DFT results

At the DFT-PBEsol level, IrNbZr2 (space group Ama2) shows a volume of 18.2 Å³/atom.
At the PET-OMat-S (machine-learned potential) level, ordered MgS0.5Se0.5 (space group P-4m2) shows a volume of 25.0 Å³/atom.
At the hybrid DFT (HSE06) level, PdB (space group I4_1/amd) shows a volume of 10.6 Å³/atom.
At the BEEF-vdW level, VHfS4 (space group P2/m) (remark: doubtful: it relaxed to a cell whose proportions differ from the given one's by over 8%) shows a volume of 21.7 Å³/atom.
According to DFT (r2SCAN), Hf2Ba3O7 (space group I4/mmm) has a volume of 15.8 Å³/atom.
At the AM05 level, Ag3Sr2 (space group Immm) shows a volume of 26.7 Å³/atom.
According to PET-OMAD-S (machine-learned potential), CdGePAs (space group I2_12_12_1) has a volume of 23.5 Å³/atom.
According to DFT-PBEsol, ordered MgAl0.5Ga1.5O4 (space group R-3m) has a volume of 10.2 Å³/atom.
At the DFT (LDA) level, Al2GaP2Sb (space group Imm2) shows a volume of 22.5 Å³/atom.
According to hybrid DFT (HSE06), BaPtBiO6 (space group P312) has a volume of 16.3 Å³/atom.
At the PET-MAD-S 1.6 (machine-learned potential) level, Ni2LaP2 (space group I4/mmm) ((001) in-plane biaxial strain of +2%) (remark: doubtful: it relaxed to a cell whose proportions differ from the given one's by over 8%) shows a volume of 15.9 Å³/atom. When unstrained Ni2LaP2 (I4/mmm) is measured, the volume is 15.47 Å³/atom (diffraction).
At the DFT (r2SCAN) level, Bi2SiO5 (space group Cmc21) (-3% uniaxial strain along [100]) shows a volume of 13.8 Å³/atom.
At the hybrid DFT (HSE06) level, Mg2La2Sb2N (space group I4/mmm) shows a volume of 23.9 Å³/atom.
At the DFT (r2SCAN) level, InNi2Ta (space group Fm-3m) shows a volume of 14.4 Å³/atom.
At the DFT (r2SCAN) level, Au4Ti (space group I4/m) shows a volume of 17.0 Å³/atom.
At the SOGGA level, HfZnN2 (space group R-3m) shows a volume of 13.5 Å³/atom.
At the DFT-PBEsol level, PrIrSi (space group P4/nmm) shows a volume of 19.2 Å³/atom.
At the hybrid DFT (HSE06) level, ordered In0.4Al0.6Sb (space group R3m) shows a volume of 31.5 Å³/atom.
According to PET-OMat-S (machine-learned potential), Ta7Mo (space group Cmmm) (-0.8% biaxial strain in the (010) plane) has a volume of 17.8 Å³/atom.
According to SevenNet-l3i5 (machine-learned potential), OsRbCsO2F4 (space group Cm) ((001) in-plane biaxial strain of +1.5%) has a volume of 19.2 Å³/atom.
According to DFT-PBEsol, YScGe2O7 (space group C2) (-0.8% biaxial strain in the (001) plane) has a volume of 12.9 Å³/atom.
According to DFT-PBEsol, Ti3Ge (space group I4/mmm) has a volume of 15.6 Å³/atom.
According to HSEsol, NiRhCaSi2 (space group I-4m2) has a volume of 15.4 Å³/atom.
At the HSEsol level, ordered Sn0.375Si0.625 (space group R3m) (at p = 8 GPa) shows a volume of 22.7 Å³/atom.